Calculated properties

keatite (silica) (No. 96), point defect Ag_Si (site 1 of 2), 1 out of 12
functional: GGA-PBEsol
lattice parameter a: 7.303 Å
cell parameter along the c axis: 9.052 Å
mean dopant-site bond length (CN = 4): 1.969 Å
volumetric strain based on volume per atom: -6.311 %

cinnabar cadmium telluride, point defect Cl_Te, 1 out of 12
functional: GGA-PBEsol
lattice parameter a: 4.482 Å
cell parameter along the c axis: 10.36 Å
mean dopant-site bond length (CN = 4): 2.860 Å
volumetric strain based on volume per atom: -0.218 %

cubic antiperovskite Fe3ZnC
functional: r2SCAN meta-GGA
lattice parameter a: 3.816 Å

Mo2Se3Te (No. 6)
functional: r2SCAN+D3(BJ)
lattice parameter a: 6.095 Å
length of lattice vector b: 3.318 Å
cell parameter along the c axis: 6.623 Å

TiCr2 (Fd-3m), Y substituting for Cr, 1 in 16
functional: r2SCAN meta-GGA
lattice parameter a: 6.923 Å
mean dopant-site bond length (CN = 6): 2.616 Å
volumetric strain based on volume per atom: 4.444 %

Pd2AuCu9 (No. 123), point defect Cd_Cu (site 2 of 4), 1 out of 36
functional: r2SCAN meta-GGA
lattice parameter a: 3.717 Å
cell parameter along the c axis: 11.07 Å
mean dopant-site bond length (CN = 12): 2.685 Å
volumetric strain based on volume per atom: 1.288 %

K2PbSSe (No. 2), point defect Sb_Se, 1 out of 6
functional: HSE06 hybrid DFT
lattice parameter a: 4.408 Å
length of lattice vector b: 9.169 Å
cell parameter along the c axis: 9.632 Å
mean dopant-site bond length (CN = 2): 3.019 Å
volumetric strain based on volume per atom: 1.702 %

chalcopyrite CdGeP2 (I-42d), Si substituting for Ge, 1 in 10
functional: HSE06 hybrid DFT
lattice parameter a: 5.755 Å
cell parameter along the c axis: 10.80 Å
mean dopant-site bond length (CN = 4): 2.263 Å
volumetric strain based on volume per atom: -0.577 %

FrTlCl3 (No. 225), point defect Ga_Tl (site 1 of 2), 1 out of 8
functional: r2SCAN meta-GGA
lattice parameter a: 11.14 Å
mean dopant-site bond length (CN = 6): 2.400 Å
volumetric strain based on volume per atom: -1.928 %

NiCu3 (No. 139)
functional: r2SCAN meta-GGA
lattice parameter a: 3.573 Å
cell parameter along the c axis: 6.972 Å

YbHg (No. 221)
functional: r2SCAN meta-GGA
lattice parameter a: 3.702 Å
experiment: a = 3.731 Å (diffraction)

BaTiO3 (Amm2), Au substituting for Ti, 1 in 6
functional: GGA-PBEsol
lattice parameter a: 3.958 Å
length of lattice vector b: 5.698 Å
cell parameter along the c axis: 5.701 Å
mean dopant-site bond length (CN = 6): 2.090 Å
volumetric strain based on volume per atom: 1.310 %

1T-SnSe2 (P-3m1)
functional: r2SCAN+D3(BJ)
lattice parameter a: 3.824 Å
cell parameter along the c axis: 6.230 Å
experiment: a = 3.81, c = 6.14 Å (single crystal)

1T-NbS2 (P-3m1), Au substituting for Nb, 1 in 9
functional: r2SCAN+D3(BJ)
lattice parameter a: 3.419 Å
cell parameter along the c axis: 5.785 Å
mean dopant-site bond length (CN = 6): 2.442 Å
volumetric strain based on volume per atom: 1.357 %

WRuCo2 (No. 123)
functional: r2SCAN meta-GGA
lattice parameter a: 3.645 Å
cell parameter along the c axis: 3.691 Å

Cd3ZnSeTe3 (No. 25)
functional: r2SCAN meta-GGA
lattice parameter a: 4.473 Å
length of lattice vector b: 8.954 Å
cell parameter along the c axis: 6.361 Å

Cd7ZnS7Te (R3m), Ga substituting for Cd (site 4 of 7), 1 in 21
functional: r2SCAN meta-GGA
lattice parameter a: 4.163 Å
cell parameter along the c axis: 82.12 Å
mean dopant-site bond length (CN = 4): 2.447 Å
volumetric strain based on volume per atom: -0.203 %

Na2AgTlF6 (R3)
functional: r2SCAN meta-GGA
lattice parameter a: 5.827 Å
cell parameter along the c axis: 15.25 Å

YPt4GaAl2 (No. 166)
functional: r2SCAN meta-GGA
lattice parameter a: 4.255 Å
cell parameter along the c axis: 25.86 Å

BaGaSbF (No. 129)
functional: r2SCAN meta-GGA
lattice parameter a: 4.862 Å
cell parameter along the c axis: 8.417 Å

CdCN2 (cadmium cyanamide) (No. 166)
functional: HSE06 hybrid DFT
lattice parameter a: 3.570 Å
cell parameter along the c axis: 14.49 Å
volumetric mass density: 4.748 g cm⁻³
avg. NN distance r_NN: 1.513 Å
shortest interatomic distance: 1.223 Å
experiment: a = 3.532, c = 14.555 Å (diffraction)

YRh2Ga2, (100)-oriented slab, roughly 8 angstroms thick, using the ordered phase's crystallographic axes
functional: GGA-PBEsol
lattice parameter a: 4.196 Å
length of lattice vector b: 9.903 Å
avg. NN distance r_NN: 2.542 Å
thickness between the outermost atoms: 7.263 Å

HfTiGe2O8 (No. 47), point defect N_O (next to 2 Ge and 1 Ti), 1 out of 32
functional: HSE06 hybrid DFT
lattice parameter a: 2.972 Å
length of lattice vector b: 6.449 Å
cell parameter along the c axis: 6.548 Å
mean dopant-site bond length (CN = 3): 2.018 Å
volumetric strain based on volume per atom: 0.562 %

Ga3AlPAs3 (No. 156)
functional: r2SCAN meta-GGA
lattice parameter a: 3.959 Å
cell parameter along the c axis: 13.05 Å

AlB2-type yttrium disilicide
functional: r2SCAN meta-GGA
lattice parameter a: 4.081 Å
cell parameter along the c axis: 3.981 Å
experiment: a = 3.83, c = 4.14 Å (diffraction)

wolframite-type NiMoO4 (P2/c), Hf substituting for Mo, 1 in 4
functional: r2SCAN meta-GGA
remark: not the ground state
lattice parameter a: 4.540 Å
length of lattice vector b: 5.566 Å
cell parameter along the c axis: 4.937 Å
mean dopant-site bond length (CN = 6): 2.080 Å
volumetric strain based on volume per atom: -0.890 %

Ge2Si5C (No. 8)
functional: r2SCAN meta-GGA
lattice parameter a: 9.258 Å
length of lattice vector b: 3.671 Å
cell parameter along the c axis: 8.895 Å
volumetric mass density: 3.271 g cm⁻³
avg. NN distance r_NN: 2.154 Å
β (conventional cell): 90.02 degrees

body-centered cubic sodium, point defect Bi_Na, 1 out of 32
functional: r2SCAN meta-GGA
lattice parameter a: 4.179 Å
mean dopant-site bond length (CN = 8): 3.346 Å

Ba2AuCu3As4 (P-4m2)
functional: r2SCAN meta-GGA
lattice parameter a: 4.502 Å
cell parameter along the c axis: 10.22 Å

LaPdNiGe2 (No. 129)
functional: r2SCAN meta-GGA
lattice parameter a: 4.269 Å
cell parameter along the c axis: 9.906 Å
volumetric mass density: 8.264 g cm⁻³
avg. NN distance r_NN: 2.593 Å
shortest interatomic distance: 2.391 Å

TaCoCuAl (F-43m), Rh substituting for Co, 1 in 8
functional: r2SCAN meta-GGA
lattice parameter a: 5.980 Å
mean dopant-site bond length (CN = 8): 2.643 Å
volumetric strain based on volume per atom: 1.129 %

Ag5Cu4 (I4/mmm)
functional: r2SCAN meta-GGA
lattice parameter a: 2.855 Å
cell parameter along the c axis: 32.47 Å
volumetric mass density: 9.956 g cm⁻³
avg. NN distance r_NN: 2.648 Å
shortest interatomic distance: 2.469 Å